Calculated properties

Calculations on orthorhombic In2GaN2As (Imm2) with GGA-PBE yield a bulk modulus B of 95 GPa.

With GGA-PBE, we obtain for InBNP (P3m1) (on the lattice of GaBNP) a bulk modulus B of 239 GPa.

With PBE+D3(BJ), we obtain for GaSb a bulk modulus B of 51 GPa. Experiment gives it a bulk modulus of 56 GPa (zincblende).

With GGA-PBE, we obtain for rhombohedral RbNbN2 (R-3m) a bulk modulus B of 122 GPa.

Calculations on In6PAs2Sb3 (P3m1) with GGA-PBEsol yield a bulk modulus B of 49 GPa.

Calculations on LiCrSSe (Cm) with PET-OMat-S (machine-learned potential) yield a bulk modulus B of 53 GPa.

With MACE-MPA-0 (machine-learned potential), we obtain for CdZnGeO4 (Imma) a bulk modulus B of 155 GPa.

Calculations on orthorhombic Sc2HfNbAg4 (Pmm2) with PET-OMat-S (machine-learned potential) yield a bulk modulus B of 96 GPa.

With GGA-PBE, we obtain for tetragonal InGaAl2N4 (P-42m) a bulk modulus B of 167 GPa.

With GGA-PBE, we obtain for tetragonal Ga4PAs2Sb (I-42m) a bulk modulus B of 58 GPa.

Calculations on B1 ZrN with LDA yield a bulk modulus B of 285 GPa. Experimentally, it has a bulk modulus of 249 GPa (cubic rocksalt).

Calculations on tetragonal MoP (I41md) with PET-OMat-S (machine-learned potential) yield a bulk modulus B of 210 GPa. In the lab, MoP (WC-type hexagonal, P-6m2) shows a bulk modulus of 213 GPa (powder, 300 K, high-pressure synchrotron XRD).